Simulation summary

formula  space group  case  functional  remark  electronic permittivity  experiment
rock-salt RbBr  Fm-3m  -  DFT-PBEsol  -  2.59  electronic permittivity = 2.33 (NaCl structure, square of refractive index)
monazite LaO$_4$P  -  -  BLYP  -  3.45  -
BaN$_6$  P2$_1$/m, no. 11  -  revPBE  -  2.85  -
LiFePO4  Pnma  -  DFT-PBEsol  -  4.44  -
Ba5Ta4O15  P-3m1  -  PBE0  -  4.15  -
CdCl2-type Cl$_2$Ni  R-3m, no. 166  on the r2SCAN structure  DFT-HSE06  on the structure from r²SCAN  3.42  -
MgO  Fm-3m  -  PBE+D3  -  3.20  electronic permittivity = 2.95 (rocksalt, single crystal, 295 K, infrared reflectance)
Na2MoO4  Fd-3m  on the r2SCAN+D4 structure  DFT-r2SCAN  -  2.82  -
Y3Ga5O12  Ia-3d  on the r2SCAN structure  r2SCAN with independent particles and HSE06's gap  -  3.57  electronic permittivity = 3.72 (garnet)
wulfenite (PbMoO4)  I41/a  -  PBE+D3  D3 may have made this false  5.22  -
Ca$_2$O$_7$Ta$_2$  C2, no. 5  -  RPBE  -  4.57  -
beryllonite (BeNaO$_4$P)  P2$_1$/c, no. 14  -  HSE06+D3  -  2.41  -